{"formula": "SrPbPI", "sg": "Pmm2", "xc": "vdW-DF-cx", "V/N [Å3/atom]": 43.4}
{"formula": "HfGeTi2O8", "sg": "P2", "case": "biaxial ε∥ = +2.4%, (001) plane", "xc": "CHGNet 0.3.0+D3(BJ) (machine-learned potential)", "V/N [Å3/atom]": 12.1}
{"formula": "Mg4SnSiO8", "sg": "F-43m", "xc": "r²SCAN", "density ρ [g cm⁻³]": 4.262, "mean NN distance [Å]": 1.868, "a [Å]": 8.338, "Mg-site bond length averaged over the 6 nearest neighbours [Å]": 2.081}
{"formula": "Sc2AlN3", "sg": "Immm", "xc": "PET-OMAD-S (machine-learned potential)", "ΔEf [eV/atom]": -1.76}
{"formula": "Sn3SiO8", "sg": "Cmmm", "case": "+2% axial strain in the [001] direction", "xc": "rigid-ion Morse (force field)", "V/N [Å3/atom]": 11.1}
{"formula": "GeSi11", "sg": "R3", "xc": "PET-OMat-S (machine-learned potential)", "lowest ω_opt(Γ) (< 0 if imaginary) [cm^-1]": 105.2}
{"formula": "SnO", "case": "sheet, +1.6% biaxial strain in its plane", "xc": "GLLB-SC", "theoretical energy band gap [eV]": 4.28}
{"formula": "Th2P2SeS", "sg": "P2_1/m", "case": "under 3 GPa", "xc": "PBEsol", "mean density of states in a window of roughly ±0.4 eV centred on EF [states/eV per atom]": 0.300}
{"formula": "HgZnSSe", "sg": "P3m1", "case": "biaxial ε∥ = +1.6%, (0001) plane", "xc": "r²SCAN", "strain energy Es [meV per atom]": 3.756, "average in-plane stress (tensile positive) [GPa]": 1.520}
{"formula": "Hg4SeTe3", "sg": "P-43m", "xc": "Stillinger-Weber (force field)", "lowest ω_opt(Γ) (< 0 if imaginary) [cm^-1]": 53.43}
{"formula": "GaAlAsSb", "sg": "R3m", "xc": "PET-MAD-S 1.6+D3(BJ) (machine-learned potential)", "c44 [GPa]": 30.03}
{"formula": "CrTiHfN3", "sg": "P3m1", "case": "-2.4% uniaxial strain along [0001]", "xc": "PBEsol", "V/N [Å3/atom]": 9.6}
{"formula": "Sn3GeSi2N8", "sg": "Pm", "case": "+1% biaxial strain in the (001) plane", "xc": "PBE", "a [Å]": 8.417, "lattice constant b [Å]": 3.239, "unit-cell edge length c [Å]": 8.383, "density ρ [g cm⁻³]": 4.992, "mean NN distance [Å]": 1.856, "minimum first-shell distance around Si [Å]": 1.745}
{"formula": "GeTe", "case": "2D form, isotropic in-plane strain of +2%", "xc": "WC", "VBM depth below vacuum [eV]": 4.37}
{"formula": "SrCdO2", "sg": "R-3m", "case": "with the lattice vectors of SrCaO2", "xc": "PBE", "G_VRH [GPa]": 19.22, "polycrystalline Young's modulus (Hill) [GPa]": 53.67, "c11 [GPa]": 141.6, "c12 [GPa]": 76.18, "c13 [GPa]": 46.79}
{"formula": "Ge3SiC2", "sg": "P3m1", "case": "under 0.5 GPa", "xc": "LDA", "mean density of states in a window of roughly ±0.2 eV centred on EF [states/eV per atom]": 0.295}
{"formula": "Li5SbO", "sg": "F-43m", "xc": "PBE", "V/N [Å3/atom]": 17.0}
{"formula": "Mg3Sn2O5", "sg": "I4/mmm", "xc": "revPBE", "conduction-band effective mass [m₀]": 0.29}
{"formula": "FeOCl", "sg": "P2/c", "xc": "rev-vdW-DF2", "remark": "doubtful: the gap is so narrow that the bands may be crossed or inverted", "theoretical energy band gap [eV]": 0.10, "expt.": "FeOCl (Pmmn): band gap = 1.9 eV"}
{"formula": "Ga2TeSe", "sg": "P-6m2", "case": "P-6m2 ordering, 30% unlike pairs", "xc": "PET-MAD-S 1.6+D3(BJ) (machine-learned potential)", "V/N [Å3/atom]": 27.3}
{"formula": "CaSrNF", "sg": "R3m", "xc": "SevenNet-0 (machine-learned potential)", "ΔEf [eV/atom]": -1.96}
{"formula": "Ta2O5", "sg": "Pmmn", "case": "biaxial ε∥ = +0.5%, (100) plane", "xc": "PBEsol", "longest O–neighbour distance in the first coordination sphere [Å]": 2.205, "lattice strain Δd/d0 of the (100) planes [%]": -0.414}
{"formula": "Pb5STe4", "sg": "I4/mmm", "case": "under 1 GPa", "xc": "PBE", "V/N [Å3/atom]": 33.1}
{"formula": "PrAlGe", "sg": "I4_1md", "xc": "PBE", "net magnetic moment μ [μB per atom]": 0.75, "expt.": "net moment = 0.767 μB/atom (along c, at a low temperature, from the magnetisation, on a single crystal)"}